stannite-type SnHgCu₂Te₄, +2.4% strain applied along the [001] axis by HSE06 hybrid DFT → calculated energy gap 0.32 eV
CuAg₅O₂Te [P4/mmm] by HSE06 hybrid DFT → calculated energy gap 0.00 eV
PdPt₆Fe [P4/mmm] by PBEsol+SOC → calculated energy gap 0.00 eV
ordered Si₀.₅Ge₀.₅S₂ [P222₁] by HSE06 hybrid DFT → calculated energy gap 3.99 eV
ZnSnPbSe₃ [P3m1] by HSE06 hybrid DFT → calculated energy gap 1.15 eV
In₃Co₄Y₂ [P3̄m1] by PBEsol+SOC → calculated energy gap 0.00 eV
MgCdScN [R3m] by HSE06 hybrid DFT → calculated energy gap 0.00 eV
CrK₂Se₂ [Ibam] by PBEsol+DMFT (remark: not the ground state) → calculated energy gap 0.00 eV
HfZn₂SiO₆ [R3] by HSE06 hybrid DFT → calculated energy gap 5.26 eV
Zn₂BeSe₂Te [P3m1] by GGA-PBEsol → calculated energy gap 0.72 eV
Mn₂PbMgTe₄ [R3m], same cell size and shape as MgHgMn₂Te₄ by PBEsol+DMFT → calculated energy gap 1.17 eV
Cd₃BeSeTe₃ [Amm2], same cell size and shape as BeZn₃SeTe₃ by TASK → calculated energy gap 2.52 eV
molybdenum diphosphide [C2/m] by optB86b-vdW → calculated energy gap 0.00 eV [measured: MoP2 (orthorhombic Cmc21): band gap 0 eV (metallic, no gap)]
C3H3IN2O3 [P21/m] by DFT-LDA → calculated energy gap 2.47 eV
Ge₃Bi₂Te₆ [R3m], +1.5% strain applied along the [112̄0] axis by HSE12 → calculated energy gap 0.00 eV [measured: unstrained Ge3Bi2Te6 (R-3m): band gap 0.24 eV (0 K)]
ZnRu₃Si₂ [P4/mmm], under an applied pressure of 3 GPa by r2SCAN meta-GGA → calculated energy gap 0.00 eV
TiBaAs₂O₈ [P3̄], (0001) plane strained biaxially by +4.5%, remaining dimensions unchanged by ωB97X → calculated energy gap 9.46 eV
Nb₇Ge [I4/mmm] by r2SCAN+rVV10 → calculated energy gap 0.00 eV
C2H5PO2 [P1], at 4 GPa by r2SCAN+D3(BJ) → calculated energy gap 5.01 eV
Bi₃Cd₄Cs [P4/mmm], same cell size and shape as RbCd₄Bi₃ by HSE06 hybrid DFT → calculated energy gap 0.00 eV
AuIrBa₂ [R3m], -1.2% biaxial strain parallel to (0001) by mTASK → calculated energy gap 0.00 eV
Mg2CdZn2Se5 [I-4m2] by r2SCAN meta-GGA → calculated energy gap 2.13 eV
Bi₂ZnK₂Rb₂ [R3̄m], same cell size and shape as Cs₂K₂ZnBi₂ by PBE0 → calculated energy gap 1.51 eV
Ga₃CoSc₃Ge₂ [P6̄2m], +1.5% strain along [11̄00], no Poisson relaxation by HSE06 hybrid DFT → calculated energy gap 0.00 eV
VMn₃Ag₃S₈ [R3̄m], -0.75% biaxial strain parallel to (0001) by HISS → calculated energy gap 0.00 eV
Al₅B₂P₂As₅ [R3m] by HSE06 hybrid DFT → calculated energy gap 1.11 eV
TlScK₂Cl₆ [R3], R3-type order, 100% pairs of dissimilar atoms by GGA-PBEsol → calculated energy gap 3.37 eV
SrSiOSe₂ [P2₁2₁2₁] by GGA-PBEsol → calculated energy gap 3.19 eV
Ga₂Ir₃Ta [P4/mmm], under an applied pressure of 5 GPa by GGA-PBEsol → calculated energy gap 0.00 eV
CuPtPTe₂ [Cmc2₁] by LAK → calculated energy gap 0.00 eV
cadmium diarsenide [Pna2₁] by revPBE0 → calculated energy gap 2.30 eV [measured: CdAs2 (I4122): band gap 1.0 eV (298 K)]
Nb2NiBi [P21/m], +1% biaxial strain in the (010) plane, other dimensions held by HSEsol+SOC → calculated energy gap 0.00 eV